Simulation summary

Formula & Space group & Case & Theory & Remark & Result & experimental value \\
\hline
BaBi2Nb2O9 & I4/mmm, no. 139 & - & MACE-MPA-0+D3(BJ) (machine-learned potential) & - & elastic stiffness c11 308.3 GPa; elastic stiffness c12 75.48 GPa; elastic stiffness c13 82.88 GPa; elastic stiffness c33 115.3 GPa; elastic stiffness c44 -326.3 GPa & - \\
Sc6SnGeS4 & C2/m & +2% uniaxial strain along [010], other dimensions held & r2SCAN meta-GGA & - & mean density of states in a window of roughly ±0.4 eV centred on E_F 0.506 states/eV per atom; strain energy E_s 3.388 meV/atom; σ (uniaxial, tension positive) 2.620 GPa & - \\
Zr5Al2Ge3 & R-3m, no. 166 & - & HSE06 hybrid DFT & - & computed band-gap energy 0.00 eV & - \\
Mg7CuO8 & P4/mmm & - & r2SCAN+rVV10 & - & atomic volume 9.2 Å3/atom & - \\
Cd4SSe2Te & P4/mmm, no. 123 & at 1.5 GPa & DFT (PBEsol) & - & atomic volume 22.5 Å3/atom & - \\
CaHfPb2O6 & P4mm & - & LDA+U & - & electron effective mass 0.30 m0 & - \\
Fe2Co2Al3Si & P4/mmm, no. 123 & -1% uniaxial strain along [001] & DFT (PBEsol) & - & mean density of states in a window of roughly ±0.2 eV centred on E_F 0.807 states/eV per atom; spin polarization near the Fermi level -31.37 %; maximum spin magnetic moment on a single atom 0.431 Bohr magnetons; strain energy E_s 0.804 meV/atom; σ (uniaxial, tension positive) -2.326 GPa & - \\
Ti3Ni4 & I4/mmm & - & EAM (force field) & doubtful: it relaxed to a cell whose proportions differ from the given one's by over 8% & atomic volume 13.8 Å3/atom & Ti3Ni4 (R-3): volume = 13.23 Å³/atom (diffraction) \\
HfZrTiN2 & Cm, no. 8 & - & r2SCAN meta-GGA & - & computed band-gap energy 0.00 eV & - \\
BaSrPb2Se4 & P2/m, no. 10 & - & SOGGA & - & ΔE_f -1.24 eV/atom & - \\
Ag2WBr6 & R-3 & +0.75% biaxial strain in the (0001) plane & rev-vdW-DF2 & - & R at 589 nm 13.81 %; real refractive index (589 nm) 2.032; extinction coefficient κ (λ = 589 nm) 0.488; real refractive index (193 nm) 2.212; extinction coefficient κ (λ = 193 nm) 1.251 & - \\
Fe3In2B2 & Cmmm, no. 65 & spins alternating (001) planes & r2SCAN meta-GGA & doubtful: it includes the strain energy of another functional's geometry & total energy with respect to the ferromagnetically initialised solution 12.14 meV per Fe atom & - \\
Ti5Ru6Al & Immm, no. 71 & - & DFT (PBEsol) & - & ΔE_f -0.77 eV/atom & - \\
MnTe & F-43m & +1.5% biaxial strain in the (111) plane & MS-PBEl & - & net magnetic moment μ 2.50 μB/atom & - \\
Co2Pt2Cu3 & C2/m, no. 12 & +1.5% biaxial strain in the (001) plane & DFT (PBEsol) & - & atomic volume 12.6 Å3/atom & - \\
Zr3Co8In & P3m1, no. 156 & spins ferromagnetic & HSE06 hybrid DFT & - & net magnetic moment μ 1.05 μB/atom & - \\
ordered MgS0.125Se0.875 & P3m1, no. 156 & -4.5% biaxial strain in the (0001) plane & PET-OMat-S (machine-learned potential) & - & atomic volume 25.1 Å3/atom & - \\
LiPbBr3 & Pm-3m & - & DFT (PBEsol) & - & electron effective mass 0.56 m0 & - \\
Co4AgRu5 & P4/mmm, no. 123 & -2% uniaxial strain along [100] & r2SCAN meta-GGA & - & mean density of states in a window of roughly ±0.2 eV centred on E_F 1.142 states/eV per atom; spin polarization near the Fermi level -6.98 % & - \\
RuPt & P4/mmm, no. 123 & +1.12% shear strain between [001] and [100] & LDA (VWN) & - & mean density of states in a window of roughly ±0.2 eV centred on E_F 1.384 states/eV per atom; ⟨v_F⟩ 4.710 10⁵ m/s & - \\
SnS2O6 & P-3m1, no. 164 & - & DD-RSH-CAM & - & computed lowest direct band-gap energy E_dir 6.339 eV; median energy of optical transitions 13.66 eV & - \\
TiHf2TaSi4 & Pmmm & - & r2SCAN+rVV10 & - & mean density of states in a window of roughly ±0.2 eV centred on E_F 0.488 states/eV per atom & - \\
ZrCo5 & F-43m, no. 216 & - & HSE06 hybrid DFT & - & mean density of states in a window of roughly ±0.2 eV centred on E_F 0.769 states/eV per atom; spin polarization near the Fermi level -41.33 %; maximum spin magnetic moment on a single atom 1.956 Bohr magnetons & - \\
infinite-layer SrCuO2 & P4/mmm & - & HSE12s+SOC & - & computed band-gap energy 0.00 eV & SrCuO2 (Cmcm): band gap = 1.42 eV (single crystal, 300 K, polarized absorption) \\
GdAlH6 & R-3m, no. 166 & - & r2SCAN meta-GGA & - & min. optical phonon freq. at Γ (imag. as negative) -170.9 1/cm & - \\
S & Cmme & - & r2SCAN+D3(BJ) & - & electron effective mass 0.26 m0 & - \\
CaAgTe2 & P4/mmm, no. 123 & - & SevenNet-l3i5 (machine-learned potential) & - & atomic volume 29.3 Å3/atom & - \\
BeAg2PbS4 & I-42m & - & MS2 & - & mean density of states in a window of roughly ±0.2 eV centred on E_F 0.229 states/eV per atom & - \\
CaH2 & Fm-3m, no. 225 & +0.5% biaxial strain in the (001) plane & LAK & - & strain energy E_s 0.368 meV/atom; mean in-plane stress σ_∥ (positive = tensile) 0.598 GPa & - \\
gurimite (Ba3V2O8) & - & - & HSE06 hybrid DFT & - & crystallographic density D_x 5.151 g/cm3; mean nearest-neighbour (NN) spacing 1.920 angstrom; cell parameter a 5.809 angstrom; lattice parameter c 21.24 angstrom; V-site bond length averaged over the 4 nearest neighbours 1.703 angstrom & density = 5.14 g/cm³ (hexagonal, 298 K), a = 5.762, c = 21.287 Å (diffraction) \\
alpha-ruthenocene (C10H10Ru) & - & +4.5% shear strain between [100] and [001] & optB88-vdW & - & computed lowest direct band-gap energy E_dir 3.448 eV & - \\
Co2NiIn2 & R3m, no. 160 & - & AM05 & - & net magnetic moment μ 0.57 μB/atom & - \\